DFT results

* tetragonal yttrium vanadium germanide YV2Ge2 in I4/mmm: OFR2 volume 17.0 Å³/atom
* HfTi2Ru3Fe3Ge3 in Imm2: DFT (r2SCAN) volume 13.3 Å³/atom
* trigonal Ta2ZrSi3C6 in P3m1: r2SCAN+D3(BJ) volume 12.5 Å³/atom
* orthorhombic Fe2Zn2OSe3 in C222: PET-OMat-S (machine-learned potential) (remark: doubtful: the cell isn't fully relaxed) volume 19.6 Å³/atom
* tetragonal lanthanum scandium indium nitride La5ScIn2N2 in I4/mmm: DFT (r2SCAN) volume 25.5 Å³/atom
* tetragonal gallium aluminum arsenide Ga3Al4As7 in I-4m2: GFN1-xTB (tight binding) volume 22.7 Å³/atom
* orthorhombic CoB (cobalt monoboride) in Cmcm: vdW-DF-cx volume 7.7 Å³/atom; vs measured: CoB (Pnma): volume = 7.86 Å³/atom (diffraction)
* alpha-tellurium dioxide: r2SCAN+rVV10 volume 14.6 Å³/atom; vs measured: volume = 14.70 Å³/atom (diffraction)
* monoclinic ordered Sr2MgSb1.5As0.5 in Cm: WC volume 32.1 Å³/atom
* orthorhombic lead tin sulfide Pb3Sn2S5 in Immm: DFT-PBEsol volume 24.9 Å³/atom
* monoclinic ordered Zr0.5Ti0.5Se2 in C2/m: r2SCAN+rVV10 volume 23.9 Å³/atom; vs measured: Zr0.5Ti0.5Se2 (P2/m): volume = 23.13 Å³/atom (diffraction)
* hexagonal Zn-Al compound Zn3Al in P-6m2: WC volume 14.5 Å³/atom
* trigonal vanadium platinum telluride VPtTe4 in P-3m1: DFT (LDA) volume 24.0 Å³/atom
* rhombohedral ordered Zn0.25Cd0.75O2 in R-3: MACE-MPA-0 (machine-learned potential) volume 12.2 Å³/atom
* YLuCo2C2 in Fmmm: MACE-MPA-0 (machine-learned potential) volume 14.7 Å³/atom
* Ti3HfCN3 in I4mm: SG4 volume 10.0 Å³/atom